First-principles data

When ReGa16Bi7S32 (I4) is calculated with r2SCAN, the mean atomic volume is 24.5 Å^3/atom.
We ran r2SCAN on HoNiSi2 (Cmcm) and found that its mean atomic volume is 15.9 Å^3/atom.
When Ga$_{2}$Hf$_{5}$N$_{3}$ (R$\bar{3}$m) is calculated with PBEsol, the mean atomic volume is 14.4 Å^3/atom.
We ran r2SCAN+rVV10 on clausthalite (lead selenide) and found that its mean atomic volume is 28.9 Å^3/atom. Measurements on it find a volume of 28.67 Å³/atom (298 K, diffraction).
When NaBS$_{2}$ (sodium metathioborate) (R$\bar{3}$c) is calculated with r2SCAN+rVV10, the mean atomic volume is 19.9 Å^3/atom. In experiments on NaBS2 (R-3c), the volume is 20.65 Å³/atom (diffraction).
When Ag$_{8}$MnGa$_{7}$O$_{16}$ (C2/m) is calculated with HSE06, the mean atomic volume is 12.1 Å^3/atom.
We ran HSE06 on PmTiNbO$_{6}$ (P312) and found that its mean atomic volume is 12.9 Å^3/atom.
We ran r2SCANh on Na$_{3}$SbTe$_{3}$ (P2$_{1}$3) and found that its mean atomic volume is 32.0 Å^3/atom.
When Ca8Ti7GeO24 (I4/m) is calculated with HSE06, the mean atomic volume is 11.0 Å^3/atom.
When Rh$_{2}$InSi (Pmmn) is calculated with r2SCAN+rVV10, the mean atomic volume is 16.3 Å^3/atom.
We ran r2SCAN on RbPt$_{10}$Ge$_{4}$ (P4/mmm) (spin polarisation off) and found that its mean atomic volume is 23.1 Å^3/atom.
When Bi$_{4}$Sb$_{2}$S$_{9}$ (C2/c) is calculated with r2SCAN+rVV10, the mean atomic volume is 27.7 Å^3/atom.